Computed values

Co2FeS4 (Fd-3m) by PBE → calculated energy band gap 0.00 eV
Sr2FeIrO6 (P4/mmm) by r2SCAN → calculated energy band gap 0.00 eV
Pb2CdWO6 (Cm) by HSE06 → calculated energy band gap 3.64 eV
AcCuOSe (P4/nmm) by r²SCANh → calculated energy band gap 2.43 eV
RbAuF6 (P42/mcm) by r2SCAN → calculated energy band gap 2.80 eV
RbTl2ScF6 (Fm-3m) by r²SCAN+rVV10 → calculated energy band gap 5.01 eV
Ru3Pd (P6_3/mmc) by r2SCAN → calculated energy band gap 0.00 eV
B2O3 (P1) by DD-r²SCANH → calculated energy band gap 12.70 eV; vs measured: B2O3 (phase not stated): band gap 9.0 eV
Ra2AcNbO6 (P21) by HSE06 → calculated energy band gap 4.93 eV
NaFe2S3 (P2_1/m) by HSE06 → calculated energy band gap 2.53 eV
stibnite Sb2S3 by DD-RSH-CAM with spin-orbit coupling → calculated energy band gap 1.74 eV; vs measured: band gap 1.68 eV
YZnPO (R-3m) by HSE06 → calculated energy band gap 2.06 eV
trigonal YOF by evGW0 → calculated energy band gap 7.73 eV; vs measured: band gap 7.2 eV (powder)
Mn5B16 (P2/m) by r2SCAN → calculated energy band gap 0.00 eV
ordered K1.5Na0.5S (Ibam) by HSEsol → calculated energy band gap 2.93 eV
KAg2F6 (Aea2) by r2SCAN → calculated energy band gap 0.40 eV
Cs2NaGaI6 (Fm-3m) by HSE06 → calculated energy band gap 1.08 eV
K7Te8 (P2/m) by r2SCAN → calculated energy band gap 0.00 eV
TmAgTe2 (P6_3mc) by HSE06 (remark: 4f levels left out) → calculated energy band gap 1.71 eV
Be2NH (R-3m) by HSE06 → calculated energy band gap 4.67 eV
MgF2·4H2O (I4/m) by GW (G0W0@r²SCAN) → calculated energy band gap 9.91 eV
Be11CP6 (R3) by r²SCAN+rVV10 → calculated energy band gap 1.10 eV
ordered CdBr0.75Cl1.25 (P-3m1) by HSEsol → calculated energy band gap 4.49 eV
BaAg(CN)3 (P4/nmm) by HSE06 → calculated energy band gap 2.33 eV